First-principles data

| Compound | Symmetry | Case | measured | Functional | Result |
|---|---|---|---|---|---|
| 1T-SnSe2 | P-3m1 | - | volume = 25.74 Å³/atom (diffraction) | optB88-vdW | atomic volume 26.8 Å3/atom |
| Be3MgO4 | I-42m | Cu_Mg, 1 out of 8 | - | r²SCAN | total spin magnetic moment of the cell 1 μB; maximum site-projected spin moment 0.654 μB |
| Al3As3GaP | R3m | - | - | PET-MAD-S 1.6 (machine-learned potential) | atomic volume 22.3 Å3/atom |
| B2Mo3 | P4/mbm | neutral H_i, 30-atom host supercell, B-rich regime | - | r²SCAN+D3(BJ) | formation enthalpy 0.95 eV |